Calculated properties

C16 CuAl2(100) surface, 6.1 Å thin film
functional: PBE
avg. NN distance rNN: 2.515 angstrom
film thickness measured between the outermost atomic centers: 4.786 angstrom

Ta3As2P (space group #44)
functional: PBEsol
D(E) averaged from about 0.4 eV below to about 0.4 eV above EF: 0.191 states/eV per atom

rock-salt NaCl (space group Fm-3m), (110) surface, 21.8 Å film
functional: PBE+D4
ionization potential: 6.27 eV
observed: NaCl (Fm-3m): ionisation energy = 9 eV

TlBiS2 (space group R-3m), neutral Bi-on-Tl antisite, 28-atom cell
functional: PBE
calculated width of the largest electronic gap close to EF: 0.387 eV
calculated energy separation between the highest filled and lowest empty states: 0.000 eV
observed: undoped TlBiS2 (R-3m): band gap = 0.4 eV

InTi2N (space group #194), neutral antisite In on the Ti sublattice, 32-site supercell
functional: LDA
D(E) averaged from about 0.4 eV below to about 0.4 eV above EF: 0.491 states/eV per atom

beta-silicon nitride (space group #176), neutral Si vacancy defect, 28-site supercell
functional: PBE
remark: doubtful: the moment doesn't fit the electron count, so bands are partly filled on this k-mesh
net spin magnetic moment per cell: 3.885 μB
largest local spin magnetic moment μ_spin: 0.649 μB

W2Ta (space group #69)
functional: PBE
D(E) averaged from about 0.4 eV below to about 0.4 eV above EF: 0.496 states/eV per atom

Hf3GeO8 (space group #215)
functional: HSE06@PBE
calculated width of the largest electronic gap close to EF: 6.217 eV
calculated energy separation between the highest filled and lowest empty states: 6.217 eV

cubic boron nitride
functional: PBE
direction-averaged optical dielectric constant: 4.614
direction-averaged n(0): 2.148
birefringence Δn (ne − no): 0.000
observed: electronic permittivity = 4.5 (cubic, 300 K), refractive index = 2.117 (cubic (zincblende), at 589 nm, 300 K); BN (hexagonal layered (hBN), P63/mmc): size of the birefringence = 0.9 (single crystal, at 250 nm, optically negative, imaging spectroscopic ellipsometry)

AlB2-type titanium diboride, neutral interstitial O atom, in the boron-rich limit, using a cell of 24 atoms
functional: r2SCAN
E_f: 2.64 eV

LaSe (lanthanum monoselenide), slab model of the (110) surface, t ≈ 8 Å, outermost La atoms replaced with Pb
functional: PBEsol
avg. NN distance rNN: 2.961 angstrom
vertical distance between the top and bottom atoms: 6.754 angstrom
nearest-neighbor distance between a substituted site and the rest of the film: 3.011 angstrom

WMo2S6, neutral Mo-on-W antisite in a sheet, 36-atom cell
functional: PBEsol
ionization potential: 5.92 eV

PtSn4-type Sn4Ir(110) surface, 5.6 Å thin film
functional: r2SCAN
electron work function: 4.39 eV

Heusler Ga2IrLi(110) surface, 8.5 Å thin film
functional: LDA
calculated bandgap: 0.00 eV
observed: bulk Ga2IrLi (Fm-3m): band gap = 0 eV (a metal, no gap)

ZnCu2Zr3 (space group #227)
functional: PBE
D(E) averaged from about 0.4 eV below to about 0.4 eV above EF: 0.994 states/eV per atom

MgZnF4 (space group P-421m), (100) surface, 7.1 Å film
functional: LDA
remark: doubtful: it includes the strain energy of another functional's geometry
specific surface energy: 0.86 J m-2

Ba2ZrTiO6 (space group P4mm), neutral Ti vacancy, 40-atom cell
functional: r2SCAN+D3(BJ)-ATM
net spin magnetic moment per cell: 4 μB
largest local spin magnetic moment μ_spin: 0.847 μB

Ir2PtNiSi4 (space group Pm), neutral Ir-on-Pt antisite, 32-atom cell
functional: PBE
D(E) averaged from about 0.4 eV below to about 0.4 eV above EF: 0.244 states/eV per atom

ilmenite-type lithium metaarsenate, F-for-O substitution, 1 of 24 replaced
functional: PBEsol
length of lattice vector a: 4.887 angstrom
unit cell dimension c: 14.22 angstrom
mean dopant-site bond length (CN = 3): 2.010 angstrom
change in cell volume per atom: 1.980 %

Hf2Ti2CN3 (space group R-3m), (11-20) surface, 4.7 Å film
functional: r2SCAN
remark: doubtful: it includes the strain energy of another functional's geometry
specific surface energy: 3.30 J m-2

SnZrS4 (space group #156), Sb-for-S substitution (site 4 of 4), 1 of 16 replaced
functional: LDA
remark: doubtful: the moment doesn't fit the electron count, so bands are partly filled on this k-mesh
net spin magnetic moment per cell: 0.513 μB
largest local spin magnetic moment μ_spin: 0.095 μB

AgInS2 (silver indium sulfide) (space group #43), Zn-for-Ag substitution, (110)-oriented, in-plane biaxial strain of -1%, 1 of 8 sites doped
functional: PBEsol
length of lattice vector a: 8.122 angstrom
cell parameter along the b axis: 8.282 angstrom
unit cell dimension c: 11.23 angstrom
mean dopant-site bond length (CN = 4): 2.358 angstrom
change in cell volume per atom: -0.142 %

SnGeSeTe(11-20) surface (space group #160), 4.2 Å thin film
functional: r2SCAN
avg. NN distance rNN: 2.675 angstrom
film thickness measured between the outermost atomic centers: 2.007 angstrom
minimum distance between any two atoms: 2.598 angstrom

Al4Sr (space group #139), La-for-Sr substitution, 1 of 5 replaced
functional: revTPSS
D(E) averaged from about 0.4 eV below to about 0.4 eV above EF: 0.330 states/eV per atom

MoWNbSi6 (space group #42)
functional: PET-OMAD-S (machine-learned potential)
formation energy from the elements: -0.53 eV/atom

TaGaBa2O6 (space group #123), neutral interstitial H atom, pure-element reservoirs, 30-atom supercell
functional: PBE
remark: doubtful: it includes the strain energy of another functional's geometry
E_f: 1.40 eV

Fe2CsAs2(101) surface (space group #139), 3.6 Å thin film
functional: PBE
remark: doubtful: it includes the strain energy of another functional's geometry
specific surface energy: 0.72 J m-2

ordered Hf0.25Zr0.75Se2 (space group #164)
functional: LDA
formation energy from the elements: -1.40 eV/atom

MgO (magnesium oxide) (space group #216), (110) facet, 8.2 Å thin film
functional: HSE06@PBE
ionization potential: 6.80 eV
observed: MgO (Fm-3m): ionisation energy = 9.1 eV (UPS)

MgNa2SiO4 (space group #7), neutral Na vacancy defect (site 2 of 2), pure-element reservoirs, 32-atom supercell
functional: PBE
E_f: 4.15 eV

Au3CdP6 (space group #5)
functional: PBEsol
atomic volume: 19.1 Å³ per atom

ordered InAs0.4Sb0.6(11-20) surface (space group #160), 4.5 Å thin film
functional: PBEsol
electron affinity χ: 3.73 eV